With GGA-PBE, we obtain for Sc3Ir9B4 (scandium iridium boride) (space group #166) a maximum local magnetic moment of 0.36 μB, a μ0M of 0.04 T, an absolute value of the spin polarization at EF of 31 % and a magnetic energy difference ΔE = E_other − EFM (lowest-energy other order) of 2 meV per magnetic atom.
With r²SCAN, we obtain for LiThSi (lithium thorium silicide) (space group #139) a maximum local magnetic moment of 0.08 μB, a μ0M of 0.07 T, an absolute value of the spin polarization at EF of 39 % and a magnetic energy difference ΔE = E_other − EFM (lowest-energy other order) of 19.5 meV per magnetic atom.
With r²SCAN, we obtain for PbReO3 (lead rhenium oxide) (space group #167) a maximum local magnetic moment of 1.23 μB, a μ0M of 0.00 T and a magnetic energy difference ΔE = E_other − EFM (lowest-energy other order) of -408 meV per magnetic atom.
With r2SCAN+U, we obtain for Cs3Co2O5 (cesium cobalt oxide) (space group #19) a maximum local magnetic moment of 2.85 μB, a μ0M of 0.06 T and a magnetic energy difference ΔE = E_other − EFM (lowest-energy other order) of -272 meV per magnetic atom.
With r2SCAN+U, we obtain for Rh2O3(II)-type Cr2O3 a maximum local magnetic moment of 2.38 μB, a μ0M of 0.00 T and a magnetic energy difference ΔE = E_other − EFM (lowest-energy other order) of -19 meV per magnetic atom. In the lab, Cr2O3 (corundum, R-3c) shows an ordered moment of 2.76 μB (for Cr).
With GGA-PBE, we obtain for Fe2O3·2H2O (space group #5) a maximum local magnetic moment of 3.23 μB, a μ0M of 0.00 T and a magnetic energy difference ΔE = E_other − EFM (lowest-energy other order) of -581 meV per magnetic atom.
Calculations on TiCuAl intermetallic (space group #74) with r²SCAN yield a maximum local magnetic moment of 0.97 μB, a μ0M of 0.35 T, an absolute value of the spin polarization at EF of 15 % and a magnetic energy difference ΔE = E_other − EFM (lowest-energy other order) of 31 meV per magnetic atom.
With r2SCANh, we obtain for AgCuMnTe2 (silver copper manganese telluride) (space group #9) a maximum local magnetic moment of 4.36 μB, a μ0M of 0.00 T and a magnetic energy difference ΔE = E_other − EFM (lowest-energy other order) of -79 meV per magnetic atom.
With r²SCAN, we obtain for La4Co2Fe2O11 (lanthanum cobalt iron oxide) (space group #6) a maximum local magnetic moment of 3.76 μB, a μ0M of 0.00 T and a magnetic energy difference ΔE = E_other − EFM (lowest-energy other order) of -138 meV per magnetic atom.
Calculations on Ba2CuFeO6 (barium copper iron oxide) (space group #123) with r²SCAN yield a maximum local magnetic moment of 2.68 μB, a μ0M of 0.35 T, an absolute value of the spin polarization at EF of 56 % and a magnetic energy difference ΔE = E_other − EFM (lowest-energy other order) of 8.2 meV per magnetic atom.
With r²SCAN, we obtain for KCuF5 (potassium copper fluoride) (space group #4) a maximum local magnetic moment of 0.48 μB, a μ0M of 0.00 T and a magnetic energy difference ΔE = E_other − EFM (lowest-energy other order) of -2 meV per magnetic atom.
With GGA-PBE, we obtain for Zr2FeCoSb2 (zirconium iron cobalt antimonide) (space group #115) a maximum local magnetic moment of 1.13 μB, a μ0M of 0.10 T, an absolute value of the spin polarization at EF of 96 % and a magnetic energy difference ΔE = E_other − EFM (lowest-energy other order) of 12 meV per magnetic atom.
Calculations on CrCl (chromium chloride) (space group #119) with r²SCAN yield a maximum local magnetic moment of 3.86 μB, a μ0M of 0.00 T and a magnetic energy difference ΔE = E_other − EFM (lowest-energy other order) of -202 meV per magnetic atom.
Calculations on orthorhombic LaMnO3 with GGA-PBE yield a maximum local magnetic moment of 3.28 μB, a μ0M of 0.76 T, an absolute value of the spin polarization at EF of 96 % and a magnetic energy difference ΔE = E_other − EFM (lowest-energy other order) of 7 meV per magnetic atom. When LaMnO3 (Pnma) is measured, the ordered moment is 3.87 μB (orthorhombic perovskite, powder, for Mn, earlier experiment).
With r²SCAN, we obtain for Sc5As3P (space group #193) (remark: the magnetic order is undecided) a maximum local magnetic moment of 0.27 μB, a μ0M of 0.10 T, an absolute value of the spin polarization at EF of 9 % and a magnetic energy difference ΔE = E_other − EFM (lowest-energy other order) of 2 meV per magnetic atom.
Calculations on orthorhombic perovskite SmNiO3 with GGA-PBE (remark: 4f moments left out) yield a maximum local magnetic moment of 0.75 μB, a μ0M of 0.20 T, an absolute value of the spin polarization at EF of 4 % and a magnetic energy difference ΔE = E_other − EFM (lowest-energy other order) of 1 meV per magnetic atom.
Calculations on AuBe5-type ZrNi5 (space group #216) with GGA-PBE yield a maximum local magnetic moment of 0.28 μB, a μ0M of 0.09 T, an absolute value of the spin polarization at EF of 28 % and a magnetic energy difference ΔE = E_other − EFM (lowest-energy other order) of 5 meV per magnetic atom.
Calculations on CrClF2 (space group #141) with r2SCAN+U yield a maximum local magnetic moment of 2.40 μB, a μ0M of 0.00 T and a magnetic energy difference ΔE = E_other − EFM (lowest-energy other order) of -20 meV per magnetic atom.
With r²SCAN, we obtain for LiNiCrF6 (lithium nickel chromium fluoride) (space group #102) a maximum local magnetic moment of 2.39 μB, a μ0M of 0.12 T and a magnetic energy difference ΔE = E_other − EFM (lowest-energy other order) of -11 meV per magnetic atom.
With r2SCAN+rVV10, we obtain for TlMn2CrO6 (thallium manganese chromium oxide) (space group #63) (remark: the magnetic order is undecided) a maximum local magnetic moment of 2.48 μB, a μ0M of 0.00 T and a magnetic energy difference ΔE = E_other − EFM (lowest-energy other order) of -16 meV per magnetic atom.
Calculations on NiO(OH) (space group #8) with r2SCAN+U yield a maximum local magnetic moment of 1.01 μB, a μ0M of 0.35 T and a magnetic energy difference ΔE = E_other − EFM (lowest-energy other order) of 9.5 meV per magnetic atom.
Calculations on La3Tm3AuBi2 intermetallic (space group #189) with r²SCAN (remark: 4f moments left out; the magnetic order is undecided) yield a maximum local magnetic moment of 0.17 μB, a μ0M of 0.00 T, an absolute value of the spin polarization at EF of 0.0 % and a magnetic energy difference ΔE = E_other − EFM (lowest-energy other order) of -1 meV per magnetic atom.
Calculations on Er2CuGe4O12 (space group P-1) with GGA-PBE (remark: 4f moments left out) yield a maximum local magnetic moment of 0.63 μB, a μ0M of 0.00 T and a magnetic energy difference ΔE = E_other − EFM (lowest-energy other order) of 0.0 meV per magnetic atom.
Calculations on BaTiVF7 (barium titanium vanadium fluoride) (space group #9) with r²SCAN yield a maximum local magnetic moment of 2.13 μB, a μ0M of 0.00 T and a magnetic energy difference ΔE = E_other − EFM (lowest-energy other order) of -6.4 meV per magnetic atom.